First-principles data

When Ti3NbCu2 (space group P4/mmm, tetragonal) (-1.2% biaxial strain in the (100) plane) is calculated with DFT (PBEsol) (remark: doubtful), the energy relative to the unstrained cell is 0.440 meV/atom.
When MnCoGe (space group I4mm) is calculated with HISS (remark: doubtful: it relaxed to a cell whose proportions differ from the given one's by over 8%), the calculated band gap is 0.00 eV.
When rhombohedral WS2 is calculated with HSE06+D3, the calculated smallest direct gap is 2.423 eV. In the lab, WS2 (R3m) shows a smallest direct gap of 2.06 eV (3R, 77 K, A exciton transition energy, exciton binding not added).
We ran HSE06 hybrid DFT on 211 MAX phase Zr2AlC and found that its formation energy is -0.80 eV per atom.
When Lu2Bi4O9 (space group C2/m, monoclinic) is calculated with HSE06 hybrid DFT, the calculated band gap is 1.94 eV.
When Sc5RhPd4 (space group P4/mmm, tetragonal) is calculated with HSE06 hybrid DFT, the density of states within about 0.2 eV of the Fermi level is 0.433 states/eV per atom.
When PdPt3Se8 (space group R-3, rhombohedral) (+0.8% biaxial strain in the (0001) plane) is calculated with HSE06 hybrid DFT, the volume is 19.8 Å³ per atom.
We ran WC on CrAu4 (space group C2/m, monoclinic) and found that its calculated band gap is 0.00 eV.
When CH3Cl (space group P2_1/c, monoclinic) is calculated with rVV10 (remark: doubtful), the hole mass (harmonic mean over directions) is 3.249 m_e.
When AgBi2S3Cl (space group P2_1/m, monoclinic) (-1% biaxial strain in the (001) plane) is calculated with PET-OMAD-S (machine-learned potential), the volume is 22.4 Å³ per atom. As measured, unstrained AgBi2S3Cl (P21/m) has a volume of 23.39 Å³/atom (diffraction).
We ran DFT (PBEsol) on smithsonite (ZnCO3) (remark: without LO-TO splitting) and found that its highest zone-center phonon frequency is 1404 cm⁻¹. Experiment gives it a highest zone-centre phonon of 1408 cm⁻¹ (powder, Raman).
When stannite Cu2CdGeTe4 (+1% uniaxial strain along [001]) is calculated with HSE06 hybrid DFT, the calculated smallest direct gap is 0.673 eV.
When Sc3S4 (space group C2/m, monoclinic) (-1.5% biaxial strain in the (010) plane) is calculated with AM05, the density of states within about 0.2 eV of the Fermi level is 0.293 states/eV per atom.
When ScTaN2O (space group P4mm) (at 10 GPa) is calculated with HSE06 hybrid DFT, the calculated band gap is 2.11 eV.
When Sc2W2BC2 (space group P1, triclinic) is calculated with SevenNet-l3i5 (machine-learned potential), the volume is 13.5 Å³ per atom.
We ran r2SCAN meta-GGA on TaOsAgO6 (space group P312) (+1% biaxial strain in the (0001) plane) and found that its density of states within about 0.2 eV of the Fermi level is 0.242 states/eV per atom, its spin polarisation near the Fermi level is 99.75 %, its largest spin moment on one atom is 1.603 μB, its energy relative to the unstrained cell is 2.069 meV/atom and its mean in-plane stress, positive in tension is 2.871 GPa.
We ran r²SCAN+rVV10 on Cr2PdTe6 (space group P-31m, trigonal) and found that its volume is 25.9 Å³ per atom.
When Y2Co5Sb2 (space group P4/mmm, tetragonal) is calculated with r2SCAN meta-GGA (remark: doubtful), the elastic constant C44 is 12.27 GPa, the orbital moment of the most magnetic element is 0.070 μB, the Poisson's ratio (Hill average) is 0.384, the longitudinal speed of sound in a polycrystal is 3.846 km/s, the transverse speed of sound in a polycrystal is 1.672 km/s and the elastic Debye temperature is 216.3 K.
We ran r²SCAN-L on HfFeRhAl (space group F-43m, cubic) and found that its volume is 14.4 Å³ per atom.
We ran r2SCAN meta-GGA on ordered Hg0.5Zn0.5Te (space group Pm, monoclinic) and found that its volume is 31.9 Å³ per atom.
When Co5CuAl4 (space group P4/mmm, tetragonal) is calculated with PET-OMat-S (machine-learned potential), the lowest optical phonon at the zone centre (negative if imaginary) is 100.5 cm⁻¹.
When ZrSnSe2S2 (space group P-4, tetragonal) (at 1.5 GPa) is calculated with HSE06@PBE, the calculated band gap is 1.96 eV.
When CsNaLiSb (space group P21/m) is calculated with DFT-LDA (remark: doubtful: it includes the strain energy of another functional's geometry), the formation energy is -0.48 eV per atom.
When Li2HgSiSSe3 (space group Cm, monoclinic) is calculated with DFT (PBEsol), the lowest optical phonon at the zone centre (negative if imaginary) is 40.53 cm⁻¹.
When CoAl2SO8 (space group Cmmm, orthorhombic) (+1.6% biaxial strain in the (001) plane) is calculated with DFT-LDA, the net magnetic moment is 0.08 μB per atom.
We ran HSE06 hybrid DFT on ordered Ti0.75Hf0.25C (space group Cmmm, orthorhombic) and found that its calculated band gap is 0.00 eV.
When ScIrPdB2 (space group I-4m2, tetragonal) is calculated with DFT-LDA, the density of states within about 0.2 eV of the Fermi level is 0.320 states/eV per atom.
When scheelite CaWO4 (+3% biaxial strain in the (100) plane) is calculated with HSE06+BSE, the binding energy of the lowest direct exciton is 1.445 eV, the energy of the lowest bright exciton is 4.448 eV and the refractive index at 589 nm with excitons is 2.038. Experiment gives unstrained CaWO4 (scheelite, I41/a) a refractive index of 1.92 (at 589 nm, mean index).
When Ag (space group Im-3m, cubic) (at 10 GPa) is calculated with r2SCAN meta-GGA, the lattice constant a is 3.182 Å, the density is 11.12 g/cm³, the mean distance to the nearest neighbour is 2.756 Å, the shortest distance from Ag to its first shell of neighbours is 2.756 Å, the longest distance from Ag to its first shell of neighbours is 2.756 Å and the change in volume is -7.641 %. Experimentally, Ag (cubic close-packed, Fm-3m) at ambient pressure has a density of 10.5 g/cm³.
When Gd3Te2F4 (space group I4/mmm, tetragonal) is calculated with DFT (PBEsol), the elastic constant C13 is 49.67 GPa, the elastic constant C33 is 102.2 GPa, the elastic constant C44 is 17.95 GPa, the largest spin moment on one atom is 6.740 μB, the Poisson's ratio (Hill average) is 0.316 and the longitudinal speed of sound in a polycrystal is 3.837 km/s.
We ran MACE-MPA-0 (machine-learned potential) on Hf3RhFe2Al3 (space group P-62m, hexagonal) and found that its elastic constant C44 is 90.14 GPa, its Poisson's ratio (Hill average) is 0.317, its longitudinal speed of sound in a polycrystal is 4.591 km/s, its transverse speed of sound in a polycrystal is 2.377 km/s and its elastic Debye temperature is 314.4 K.
When Hf2SnSSe5 (space group P3m1, trigonal) (+2% biaxial strain in the (0001) plane) is calculated with MGGAC, the calculated band gap is 1.33 eV.